Calculated properties

| Compound | Space group | Case | Theory | Calculated smallest direct gap [eV] | experiment |
|---|---|---|---|---|---|
| K2VAsO6 | Fm-3m | at 9 GPa | LAK | 1.093 | - |
| In2GaP2As | Imm2 | - | PBE0@PBE | 1.899 | - |
| rhombohedral ordered Sc0.5Ga0.5N | R-3m | - | PBEsol | 2.846 | - |
| zinc-blende aluminum antimonide | - | - | GW (G0W0@PBE) | 2.029 | smallest direct gap 2.22 eV (single crystal, 300 K, p-type, electroreflectance) |
| Mg3Zn4S2Se5 | R3m | - | PBE | 1.454 | - |
| rhombohedral barium titanate | - | - | GW (G0W0@LDA) | 4.790 | BaTiO3 (tetragonal, P4mm): smallest direct gap 3.05 eV (single crystal, 298 K, from k^2 extrapolation, optical absorption edge) |
| trigonal ordered Mg0.5Zn0.5O | P3m1 | (10-10) biaxial strain, ε = -1% | r²SCAN+D4 | 3.054 | Mg0.5Zn0.5O (alloy, P63mc): band gap 4.5 eV (film) |
| tetragonal Ti2PbCaO6 | P4/mmm | - | HSE06 | 3.399 | - |